Calculated properties

With GGA-PBEsol, we obtain for antifluorite Mg2Sn in Fm-3m (at 2 GPa) (remark: without LO-TO splitting) a highest-frequency Γ mode without LO–TO splitting of 245 cm-1. In the lab, Mg2Sn (antifluorite, Fm-3m) at ambient pressure shows a highest zone-centre phonon of 221 cm⁻¹ (ceramic, 300 K, Raman spectroscopy).
Calculations on MgMnTe2 in P-4m2 with LDA yield a mean atomic volume of 30.0 Å³/atom.
Calculations on Ta (elemental tantalum) in Im$\bar{3}$m, No. 229 with r²SCAN yield a B$_0$ of 203 GPa. Measurements on it find a bulk modulus of 191 GPa (bcc).
With LDA+U, we obtain for MgSn2O5 in Cmcm a theoretical minimum direct energy gap of 1.877 eV.
With SevenNet-l3i5 (machine-learned potential), we obtain for hcp aluminium in P6$_3$/mmc, No. 194 an elastic stiffness coefficient c$_{44}$ of 13.53 GPa, a Poisson's ratio ν$_H$ in the Hill approximation of 0.392, a v$_L$ (polycrystal) of 5.986 km s⁻¹, a S-wave velocity of the polycrystalline material of 2.521 km s⁻¹ and a Debye temperature from elastic constants of 333.4 K. As measured, Al (Fm-3m) has a Poisson's ratio of 0.34 (bulk). As measured, Al (phase not stated) has a longitudinal speed of sound of 6.42 km/s (rolled, isotropic), a transverse speed of sound of 3.04 km/s (298 K, orientation average) and a Debye temperature of 405 K (78 to 293 K, diffraction, x-ray Debye-Waller factor).
With PBEsol+D3, we obtain for ordered GaAs$_{0.2}$Sb$_{0.8}$ in Imm2, No. 44 an enthalpy of formation of -0.16 eV atom⁻¹.
With rigid-ion Morse (force field), we obtain for Sr$_2$ZrTiO$_6$ (strontium zirconium titanium oxide) in I4/m, No. 87 ((100)-plane biaxial strain: -0.75%) a mean atomic volume of 13.0 Å³/atom.
Calculations on MoSiC2 in P63mc (-1% biaxial strain in the (10-10) plane) with GGA-PBEsol yield a mean atomic volume of 11.4 Å³/atom.
With r2SCAN+D3(BJ), we obtain for wurtzite lithium bromide an arithmetic mean of the Voigt and Reuss shear moduli of 7.24 GPa, a VRH Young's modulus of 19.65 GPa, an elastic stiffness coefficient c$_{11}$ of 32.80 GPa, an elastic stiffness coefficient c$_{12}$ of 18.96 GPa and an elastic stiffness coefficient c$_{13}$ of 16.88 GPa. In experiments on LiBr (NaCl structure, Fm-3m), the shear modulus is 15.02 GPa (polycrystal, 298 K, Voigt-Reuss-Hill average of single-crystal constants, from single-crystal elastic constants) and the Young's modulus is 37.67 GPa (polycrystal, 298 K, Voigt-Reuss-Hill average of single-crystal constants, from single-crystal elastic constants).
Calculations on HfSnS2Se2 in Cm (+2.4% biaxial strain in the (001) plane) with GGA-PBEsol yield a theoretical bandgap energy of 0.00 eV.
Calculations on CaGa$_2$ intermetallic in Imma, No. 74 with GGA-PBEsol (remark: doubtful) yield a crystallographic density D$_x$ of 4.841 g/cc, a ⟨d$_{NN}$⟩ of 2.749 Å, a c lattice constant of 7.557 Å and an average distance from the Ga site to its 4 nearest neighbors of 2.643 Å.
With r2SCAN+D3(BJ), we obtain for ordered SnS$_{1.5}$Se$_{0.5}$ in P$\bar{3}$m1, No. 164 a mean atomic volume of 23.5 Å³/atom.
Calculations on rock-salt HfN in Fm-3m with r2SCAN+rVV10 (remark: doubtful: it includes the strain energy of another functional's geometry) yield an energy relative to the P63/mmc phase of -19.25 meV atom⁻¹.
Calculations on YScF$_6$ (yttrium scandium fluoride) in P$\bar{3}$m1, No. 164 with SevenNet-l3i5+D3(BJ) (machine-learned potential) yield a lowest optical phonon frequency at Γ (imaginary shown as negative) of 51.76 cm-1.
Calculations on Zr$_6$AlSiC$_4$ in P$\bar{6}$m2, No. 187 with PET-OMat-S (machine-learned potential) yield an enthalpy of formation of -0.83 eV atom⁻¹.
With PBE+D3(BJ), we obtain for TaPtSe$_4$ (tantalum platinum selenide) in C2/m, No. 12 (P = 2 GPa) a longest Ta bond length in the first coordination shell of 2.587 Å and a change in cell volume of -4.313 %.
Calculations on Fe$_4$N (tetrairon mononitride) in R$\bar{3}$m, No. 166 with MACE-MPA-0 (machine-learned potential) yield an energy relative to the P$\bar{4}$3m phase of -47.08 meV atom⁻¹.
With GGA-PBE, we obtain for TaMoPt$_4$Si$_6$ (tantalum molybdenum platinum silicide) in Pm, No. 6 (ε_[001] = +1.6%, uniaxial) a DOS within ~0.4 eV of E$_F$ of 0.242 states/eV per atom, a total energy per atom referenced to zero strain of 2.877 meV atom⁻¹ and a σ$_{uniaxial}$ (tensile > 0) of 3.705 GPa.
With GGA-PBEsol, we obtain for a sheet of BiOCl a theoretical minimum direct energy gap of 3.443 eV.
Calculations on ordered Cs$_{0.5}$Rb$_{0.5}$I in P4/mmm, No. 123 with PBE+D3(BJ) yield an effective mass of electrons of 0.31 m_0.
Calculations on Mg$_2$HfSiO$_6$ in R3, No. 146 with MACE-MPA-0 (machine-learned potential) yield an enthalpy of formation of -3.05 eV atom⁻¹.
Calculations on Pb$_3$Ge$_2$Si in P3m1, No. 156 (P = 0.5 GPa) with LDA yield a mean atomic volume of 28.5 Å³/atom.
With vdW-DF-cx, we obtain for BaSrF4 in P4/nmm a mean atomic volume of 17.9 Å³/atom.
Calculations on rhombohedral germanium(II) telluride (biaxially strained by +2.25% in the (0001) plane, cell otherwise fixed) with GGA-PBE yield a lowest optical phonon frequency at Γ (imaginary shown as negative) of 78.45 cm-1.
With r²SCAN, we obtain for Cu$_3$SbSe$_4$ in I$\bar{4}$2m, No. 121 a DOS within ~0.2 eV of E$_F$ of 0.252 states/eV per atom.
Calculations on Ba$_2$PbSnO$_6$ (barium lead tin oxide) in Fm$\bar{3}$m, No. 225 with HSE yield a theoretical bandgap energy of 0.36 eV.
Calculations on a 2D slab of NbCoTe$_2$ (niobium cobalt telluride) (both in-plane lattice constants changed by -2%) with GGA-PBE yield an E$_{vac}$ − E$_F$ of 4.24 eV.
With LDA, we obtain for In$_2$Al$_4$Sb$_3$As$_3$ in Cm, No. 8 (remark: doubtful: it includes the strain energy of another functional's geometry) an enthalpy of formation of -0.23 eV atom⁻¹.
Calculations on TiTaNb$_2$Co$_8$ intermetallic in R3m, No. 160 ((0001)-plane biaxial strain: -1.5%) with MACE-MPA-0 (machine-learned potential) yield a mean atomic volume of 12.5 Å³/atom.
Calculations on InGa$_2$Al$_3$N$_6$ (indium gallium aluminum nitride) in Cm, No. 8 (+1% [001] uniaxial strain, lateral dimensions fixed) with r²SCAN yield a ⟨d$_{NN}$⟩ of 1.919 Å, a shortest N–neighbor distance in the first coordination shell of 1.856 Å and a longest N bond length in the first coordination shell of 2.164 Å.
Calculations on Cs$_2$NiF$_6$ (caesium hexafluoronickelate(IV)) in Fm$\bar{3}$m, No. 225 with GGA-PBE yield an arithmetic mean of the Voigt and Reuss shear moduli of 6.66 GPa, a VRH Young's modulus of 17.56 GPa, an elastic stiffness coefficient c$_{11}$ of 25.14 GPa, an elastic stiffness coefficient c$_{12}$ of 11.63 GPa and an elastic stiffness coefficient c$_{44}$ of 6.60 GPa.
With PBE+U, we obtain for Fe$_3$NiCr$_2$O$_8$ (iron nickel chromium oxide) in C2/m, No. 12 an enthalpy of formation of -1.88 eV atom⁻¹.